First-principles data

1. CsRbCaI4 [I4mm]: DFT (PBEsol) average electronic part of the relative permittivity 3.218, n_avg (long-wavelength limit, mean over directions) 1.794, optical anisotropy Δn (n_e − n_o) -0.011
2. calcium molybdate [P2/c, #13]: GAM average electronic part of the relative permittivity 4.041, n_avg (long-wavelength limit, mean over directions) 2.010; vs experimental value: CaMoO4 (powellite, tetragonal, I41/a): refractive index 1.974 (at 589 nm)
3. gamma-Ge3N4 [Fd-3m]: DFT (r2SCAN) average electronic part of the relative permittivity 6.312, n_avg (long-wavelength limit, mean over directions) 2.512, optical anisotropy Δn (n_e − n_o) 0.000; vs experimental value: refractive index 2.4 (Brillouin scattering combined with laser ultrasonics)
4. β-calcium nitride: DFT (PBEsol) (remark: doubtful) average electronic part of the relative permittivity 6.875, n_avg (long-wavelength limit, mean over directions) 2.622
5. LaSeTeTl [R3m, #160]: DFT (PBEsol) average electronic part of the relative permittivity 9.121, n_avg (long-wavelength limit, mean over directions) 3.020
6. OPoSr₂ [P4/nmm, #129], under +3% shear between [001] and [110]: r²SCAN+D3(BJ) average electronic part of the relative permittivity 5.283, n_avg (long-wavelength limit, mean over directions) 2.299
7. HfS₄Sr₂ [I4/mmm, #139]: DFT (PBEsol) (remark: doubtful) average electronic part of the relative permittivity 7.386, n_avg (long-wavelength limit, mean over directions) 2.718
8. BaMgSeTe [Pm, #6]: DFT (PBEsol) average electronic part of the relative permittivity 7.179, n_avg (long-wavelength limit, mean over directions) 2.679